HSE06+D3 predicts that Rb3Ta2AsS11 [Cc, no. 9] has a volume of 24.6 Å³/atom. Experimentally, Rb3Ta2AsS11 (Cc) has a volume of 25.67 Å³/atom (100 K, diffraction). revPBE+D3 gives V5Ge3 [I4/mcm, no. 140] a volume of 13.1 Å³/atom. Measurements on V5Ge3 (P63/mcm) find a volume of 14.23 Å³/atom (diffraction). BLYP gives europium hexaboride (EuB6) [Pm-3m, no. 221] a volume of 10.5 Å³/atom. As measured, it has a volume of 10.51 Å³/atom (diffraction). B3LYP predicts that K2EuSiSe5 [P21/c, no. 14] has a volume of 31.7 Å³/atom. In experiments on it, the volume is 28.44 Å³/atom (171 K, diffraction). HSE06 hybrid DFT gives orthorhombic strontium hafnate [Pnma, no. 62] a volume of 13.7 Å³/atom. rev-vdW-DF2 predicts that Sc5Pb3 [P63/mcm, no. 193] has a volume of 24.0 Å³/atom. Measurements on it find a volume of 23.90 Å³/atom (diffraction). BLYP predicts that cubic hafnium(IV) nitride has a volume of 11.5 Å³/atom. When it is measured, the volume is 10.75 Å³/atom (diffraction). revPBE+D3 gives Ag8SnSe6 [Pmn21] (remark: it relaxed far from the starting structure) a volume of 21.7 Å³/atom. Measurements on it find a volume of 22.80 Å³/atom (diffraction). r2SCAN0 gives CaCl2-type CaBr2 [Pnnm] a volume of 33.0 Å³/atom. When it is measured, the volume is 32.74 Å³/atom (diffraction). rev-vdW-DF2 predicts that cotunnite-type CaH2 [Pnma] has a volume of 11.6 Å³/atom. Measurements on it find a volume of 12.25 Å³/atom (150 K, diffraction). B3LYP gives rock-salt ZrN [Fm-3m] a volume of 12.2 Å³/atom. When ZrN (Fm-3m) is measured, the volume is 11.99 Å³/atom (diffraction). r2SCANh predicts that triiron phosphide (Fe3P) [I-4, no. 82] has a volume of 11.7 Å³/atom.